Calculated properties

1. orthorhombic Ga3PAs2 (Imm2): PET-MAD-S 1.6 (machine-learned potential) Tr(κ_L)/3 at 300 K 31.92 W/mK, average lattice thermal conductivity of the isotopically pure crystal at 300 K 32.60 W/mK
2. cubic LiZrPtIn (F-43m): DFT (r2SCAN) Tr(κ_L)/3 at 300 K 8.445 W/mK, average lattice thermal conductivity of the isotopically pure crystal at 300 K 8.625 W/mK
3. cubic NaCaBi (F-43m): DFT (r2SCAN) Tr(κ_L)/3 at 300 K 5.096 W/mK, average lattice thermal conductivity of the isotopically pure crystal at 300 K 5.137 W/mK
4. rhombohedral ZnCN2 (R-3m): DFT (r2SCAN) Tr(κ_L)/3 at 300 K 4.834 W/mK, lattice thermal conductivity perpendicular to the c axis at 300 K 4.037 W/mK, lattice thermal conductivity in the c direction at 300 K 6.430 W/mK, average lattice thermal conductivity of the isotopically pure crystal at 300 K 4.867 W/mK
5. GeTiO4 (P21/c): PET-OMAD-S+D3(BJ) (machine-learned potential) Tr(κ_L)/3 at 300 K 9.064 W/mK, average lattice thermal conductivity of the isotopically pure crystal at 300 K 9.145 W/mK
6. tetragonal Li2MgZnSb2 (P-4m2): DFT (r2SCAN) Tr(κ_L)/3 at 300 K 4.631 W/mK, lattice thermal conductivity perpendicular to the c axis at 300 K 4.855 W/mK, lattice thermal conductivity in the c direction at 300 K 4.184 W/mK, average lattice thermal conductivity of the isotopically pure crystal at 300 K 4.745 W/mK
7. tetragonal CdZn2S3 (I-4m2), ε_biax = +3% in the (001) plane: PET-MAD-S 1.6 (machine-learned potential) Tr(κ_L)/3 at 300 K 11.59 W/mK, lattice thermal conductivity perpendicular to the c axis at 300 K 12.63 W/mK, average lattice thermal conductivity of the isotopically pure crystal at 300 K 12.20 W/mK
8. orthorhombic B4PAsSb2 (Amm2), ε_biax = -1.5% in the (010) plane: PET-MAD-S 1.6+D3(BJ) (machine-learned potential) Tr(κ_L)/3 at 300 K 171.4 W/mK, average lattice thermal conductivity of the isotopically pure crystal at 300 K 201.9 W/mK
9. tetragonal InAl2N3 (I-4m2), uniaxial [110] strain of +3%: PET-MAD-S 1.6 (machine-learned potential) Tr(κ_L)/3 at 300 K 89.11 W/mK, lattice thermal conductivity perpendicular to the c axis at 300 K 108.1 W/mK, average lattice thermal conductivity of the isotopically pure crystal at 300 K 89.67 W/mK
10. orthorhombic B4P2AsSb (Pmm2), at a pressure of 5 GPa: PET-OMAD-S (machine-learned potential) Tr(κ_L)/3 at 300 K 169.4 W/mK, average lattice thermal conductivity of the isotopically pure crystal at 300 K 193.8 W/mK
11. tetragonal CsSrP (P4/nmm): DFT-PBEsol (remark: doubtful: two programs disagree under PBEsol) Tr(κ_L)/3 at 300 K 1.105 W/mK, lattice thermal conductivity perpendicular to the c axis at 300 K 1.345 W/mK, lattice thermal conductivity in the c direction at 300 K 0.626 W/mK, average lattice thermal conductivity of the isotopically pure crystal at 300 K 1.107 W/mK
12. orthorhombic ZnTe (Pmmn): PET-OMat-S (machine-learned potential) Tr(κ_L)/3 at 300 K 2.465 W/mK, average lattice thermal conductivity of the isotopically pure crystal at 300 K 2.497 W/mK [observed: ZnTe (F-43m): thermal conductivity = 18 W/(m K) (300 K)]
13. 4H-SiC (P63mc), at a pressure of 15 GPa: PET-OMAD-S (machine-learned potential) Tr(κ_L)/3 at 300 K 641.1 W/mK, lattice thermal conductivity perpendicular to the c axis at 300 K 694.0 W/mK, lattice thermal conductivity in the c direction at 300 K 535.3 W/mK, average lattice thermal conductivity of the isotopically pure crystal at 300 K 740.6 W/mK [observed: SiC (4H, P63mc) at ambient pressure: thermal conductivity = 4.9 W/(cm K) (300 K), thermal conductivity = 471 W/(m K) (single crystal, in the basal plane, 300 K, semi-insulating), thermal conductivity = 324 W/(m K) (single crystal, along c, 300 K, semi-insulating)]
14. c-Zr3N4: PET-OMat-S (machine-learned potential) Tr(κ_L)/3 at 300 K 7.213 W/mK, average lattice thermal conductivity of the isotopically pure crystal at 300 K 7.317 W/mK
15. rhombohedral MgBeZn2S4 (R3m): DFT (r2SCAN) (remark: doubtful) Tr(κ_L)/3 at 300 K 10.39 W/mK, lattice thermal conductivity in the c direction at 300 K 6.472 W/mK, average lattice thermal conductivity of the isotopically pure crystal at 300 K 10.88 W/mK
16. orthorhombic SnHf3O8 (Immm): PET-OMat-S (machine-learned potential) Tr(κ_L)/3 at 300 K 16.80 W/mK, average lattice thermal conductivity of the isotopically pure crystal at 300 K 16.96 W/mK